Calculated properties

[AM05] Mg3CuO4 (space group Pm-3m), neutral oxygen-site vacancy (VO) (next to 6 Mg), 32-atom cell: density of states within about 0.4 eV of the Fermi level = 0.260 states/eV per atom
[DFT (LDA)] LaNdB8C4 (space group I4/mmm) (remark: not the ground state): density = 5.511 g/cm³, mean distance to the nearest neighbour = 1.748 Å, lattice constant a = 5.844 Å, lattice constant c = 7.370 Å, mean distance from La to its 24 nearest neighbours = 2.926 Å, mean distance from Nd to its 24 nearest neighbours = 2.926 Å
[DFT (LDA)] V2MoO8 (space group Cm), free-standing 2D crystal, 2 layers: calculated smallest direct gap = 1.011 eV
[DFT (PBEsol)] MgCdTe2 (space group P-4m2), Bi substituting for Mg, 1 in 8: lattice constant a = 4.583 Å, lattice constant c = 6.590 Å, mean distance from the doped site to its 4 nearest neighbours = 3.057 Å, change in volume per atom = 2.312 %
[PBE0@PBE] (010) MgZn2O3 surface (space group Imm2), 19.4 Å film: calculated smallest direct gap = 4.033 eV; vs measured: MgZn2O3 (alloy, P63mc): band gap 3.99 eV (film, optical transmission)
[DFT (LDA)] CsBrF (space group I4/mmm), (110) surface, 12.1 Å film (remark: doubtful: it includes the strain energy of another functional's geometry): surface energy = 0.17 J/m2
[RPBE] Ir2P (space group Fm-3m): density of states within about 0.2 eV of the Fermi level = 0.311 states/eV per atom, mean Fermi velocity = 9.576 10⁵ m/s
[MACE-MPA-0 (machine-learned potential)] ordered Ta0.5Nb0.5TiO4 (space group Pmmm): shear modulus (Hill average) = 79.53 GPa, Young's modulus (Hill average) = 210.5 GPa, highest zone-centre vibration of the computed cell = 597.3 cm⁻¹, Poisson's ratio (Hill average) = 0.323, longitudinal speed of sound in a polycrystal = 7.130 km/s, transverse speed of sound in a polycrystal = 3.643 km/s
[DFT (PBE)] CoAg, (11-20)-oriented slab, about 8 Å thick ({110} on the underlying cubic axes): net moment = 0.88 μB/atom
[DFT (PBE)] ordered Hf0.5Ti0.5Si (space group Pmn21), zirconium substituting for hafnium (ZrHf), 25% Zr: density of states within about 0.4 eV of the Fermi level = 0.352 states/eV per atom
[DFT (PBEsol)] Nb2Cr2CN (space group P4mm), iron substituting for chromium (FeCr) (next to 1 C), 1 in 8: density of states within about 0.4 eV of the Fermi level = 0.506 states/eV per atom, spin polarisation near the Fermi level = 5.07 %, net spin moment of the cell = 1.427 μB, largest spin moment on one atom = 1.172 μB
[PBE+D4] layered α-lithium aluminate, neutral hydrogen interstitial defect (H_i), 28-atom cell, from the pure elements (remark: doubtful: it includes the strain energy of another functional's geometry): defect formation energy = 3.69 eV
[DFT (r2SCAN)] (0001) hcp iridium surface, 6.7 Å film: work function = 5.75 eV; vs measured: Ir (fcc, Fm-3m): work function 5.27 eV
[DFT (PBE)] (010) W2Mo surface (space group Fmmm), 9.0 Å film: calculated band gap = 0.00 eV
[PBE0@PBE] α-lead(II) oxide, free-standing 2D crystal, 1 layer: calculated band gap = 4.33 eV; vs measured: bulk PbO (α-PbO litharge, tetragonal, P4/nmm): band gap 1.92 eV
[DFT (r2SCAN)] (110) tin diselenide surface (space group I-42d), 8.9 Å film: surface energy = 0.51 J/m2
[DFT (r2SCAN)] Re4As6S3 (space group R3m) (remark: doubtful): density of states within about 0.4 eV of the Fermi level = 0.065 states/eV per atom
[DFT (r2SCAN)] (010) Pt5NiGe3Si surface (space group Amm2), 6.9 Å film: surface energy = 1.25 J/m2
[DFT (PBEsol)] TiMo, (001)-oriented slab, about 10 Å thick ({211} on the underlying cubic axes): density of states within about 0.2 eV of the Fermi level = 1.338 states/eV per atom
[DFT (LDA)] zirconium nitride, (10-10)-oriented slab, about 11 Å thick, with C for the outermost N: work function = 4.53 eV
[DFT (PBEsol)] MnW (space group Pm-3m): density of states within about 0.4 eV of the Fermi level = 1.275 states/eV per atom, spin polarisation near the Fermi level = 35.53 %, largest spin moment on one atom = 0.451 μB
[DFT (r2SCAN)] ordered Sn0.2Si0.3Ge0.5 (space group Cm), antimony substituting for tin (SbSn) (site 1 of 2), 1 in 6 (remark: doubtful: it includes the strain energy of another functional's geometry): substitution energy = 0.65 eV
[DFT (PBEsol)] (110) ordered Ta0.5Nb0.5Ru surface (space group P4/mmm), 8.7 Å film: work function = 4.91 eV
[SCAN] Ta4NbVC2N4 (space group P3m1) (remark: doubtful: it includes the strain energy of another functional's geometry): energy of mixing from Ta2NbCN2 and Ta2VCN2 in the P3m1 structure = 4.821 meV/atom
[DFT (LDA)] ordered CuIn0.5Ga0.5O2 (space group P-3m1) (remark: doubtful: it includes the strain energy of another functional's geometry): energy of formation = -1.36 eV/atom
[DFT (PBE)] Mg3ZnGe4O12 (space group C2): energy of formation = -2.00 eV/atom
[AM05] (11-20) In2NAs surface (space group P3m1), 5.8 Å film: calculated smallest direct gap = 0.655 eV
[hybrid DFT (HSE06)] ordered GeSb2Se0.5Te3.5 (space group Cm), free-standing 2D crystal, 1 layer (remark: doubtful): ionization energy = 4.73 eV
[DFT (PBE)] Cd6S5Se (space group P3m1), bismuth substituting for cadmium (BiCd) (site 3 of 6), 1 in 18: substitution energy = 2.02 eV
[PW91] (010) ordered Zr0.5Ti0.5Si surface (space group Pmc21), 5.1 Å film: work function = 3.95 eV
[MACE-MPA-0 (machine-learned potential)] PdPb2 (space group I4/mcm), silver substituting for palladium (AgPd), 1 in 8: substitution energy = 0.72 eV
[DFT (PBEsol)] ordered CdGe0.5Si0.5O3 (space group R3), bismuth substituting for silicon (BiSi), 1 in 4 (remark: doubtful): calculated widest gap near the Fermi level = 0.806 eV